When Ba$_3$Zr$_2$Te$_7$ (I4/mmm, #139) is calculated with LDA (remark: doubtful: it includes the strain energy of another functional's geometry), the ΔH$_f$ is -1.28 eV/atom.

When YLuO3 (P-3m1) is calculated with PBE, the m$_e$* is 0.84 m_e.

When MnCo6Pt (P4/mmm) (+1.5% biaxial strain in the (100) plane) is calculated with LDA, the calculated VBM–CBM gap is 0.00 eV.

When a freestanding sheet of SnPtS$_4$ is calculated with r2SCAN, the ionisation energy is 6.40 eV.

We ran PBE on Pb$_2$TeS (P4/mmm, #123) (remark: doubtful) and found that its electronic DOS in a window of about ±0.2 eV centered on the Fermi energy is 0.369 states/eV per atom and its average Fermi velocity is 6.485 10⁵ m/s.

When W3ReS2Se6 (Pm) (+1.5% biaxial strain in the (001) plane, other dimensions held) is calculated with PBE+D3(BJ), the electronic DOS in a window of about ±0.4 eV centered on the Fermi energy is 0.218 states/eV per atom, the strain energy per atom is 5.240 meV per atom and the mean in-plane stress σ$_∥$ (positive = tensile) is 3.118 GPa.

When zirconia (P4$_2$/nmc, #137) (+2% equibiaxial strain in (001)) is calculated with vdW-DF-cx, the cell volume per atom is 11.6 Å^3/atom. Measurements on unstrained ZrO2 (P42/nmc) find a volume of 11.16 Å³/atom (diffraction).

When a freestanding sheet of GST124 (-0.5% in-plane uniaxial strain perpendicular to the shortest lattice vector) is calculated with r2SCAN, the mean nearest-neighbour distance is 2.964 angstrom, the thickness between the outermost atoms is 11.15 angstrom, the shortest Te–neighbor distance in the first coordination shell is 2.808 angstrom, the largest Te–ligand distance in the first coordination shell is 3.324 angstrom and the in-plane strain perpendicular to the loading direction is 0.142 %.

When high-temperature tetragonal niobium oxyphosphate (P4/nmm before relaxation) is calculated with MACE-MPA-0+D3(BJ) (machine-learned potential), the ΔH$_f$ is -2.61 eV/atom.

We ran HSE06@PBE on a freestanding sheet of Ge$_4$NBr$_4$Cl (remark: doubtful) and found that its ionisation energy is 6.25 eV.

We ran r2SCAN on HfW$_2$N$_3$ (P2/m, #10) (under 5 GPa pressure) and found that its electronic DOS in a window of about ±0.4 eV centered on the Fermi energy is 0.509 states/eV per atom.

We ran MACE-MPA-0 (machine-learned potential) on La$_3$AgGeS$_7$ (P6$_3$, #173) and found that its cell volume per atom is 23.6 Å^3/atom.

We ran LDA on VFeP2S6 (C2) (+1% biaxial strain in the (001) plane) (remark: doubtful: it includes the strain energy of another functional's geometry) and found that its strain energy per atom is 13.61 meV per atom.

We ran PBEsol on PbSrRu$_2$O$_6$ (Imm2, #44) and found that its ΔH$_f$ is -1.48 eV/atom.

We ran PBE+D3(BJ) on Hf$_4$ZrSe$_{10}$ (P$\bar{3}$m1, #164) (+2.4% equibiaxial strain in (0001)) (remark: doubtful: the gap is so narrow that the bands may be inverted) and found that its m$_e$* is 0.56 m_e.

When C14 Laves phase ZrCr$_2$ is calculated with r2SCAN, the crystallographic density D$_x$ is 7.215 g/cc, the mean nearest-neighbour distance is 2.627 angstrom, the cell length a is 5.074 angstrom, the c lattice constant is 8.060 angstrom and the average nearest-neighbor distance at the 16-coordinate Zr site is 2.981 angstrom. Measurements on it find a = 5.106, c = 8.292 Å (C14). Measurements on ZrCr2 (phase not stated) find a density of 6.8 g/cm³.

We ran PBE on fcc La (Fm-3m) and found that its single-crystal elastic constant C44 is 18.87 GPa. In the lab, it shows a C44 of 18 GPa (fcc, single crystal, 298 K, metastable fcc phase).

When Bi2SbSe3 (P3m1) (on the lattice of Bi2SbTe3) is calculated with LDA, the electronic DOS in a window of about ±0.4 eV centered on the Fermi energy is 0.163 states/eV per atom.

When Rb3TaNb2O9 (Cm) is calculated with HSE06@PBE, the calculated minimum direct energy gap is 4.355 eV.

We ran LDA on WTaTe4 (P-6m2) (+3% biaxial strain in the (0001) plane) and found that its electronic DOS in a window of about ±0.2 eV centered on the Fermi energy is 0.516 states/eV per atom.

When hexagonal yttrium oxide (P$\bar{3}$m1, #164) is calculated with vdW-DF-cx, the cell volume per atom is 13.4 Å^3/atom. Measurements on Y2O3 (Ia-3) find a volume of 14.91 Å³/atom (diffraction).

We ran PBEsol on a freestanding sheet of lead chloride (uniaxial strain of -0.5% parallel to the shortest primitive vector) and found that its EA is 4.29 eV.

We ran PBE on δ-niobium nitride (under 4.5 GPa pressure) and found that its electronic DOS in a window of about ±0.2 eV centered on the Fermi energy is 0.513 states/eV per atom.

We ran PBEsol on HfRuCrN$_3$ (I4mm, #107) and found that its net magnetization is 0.40 μB per atom.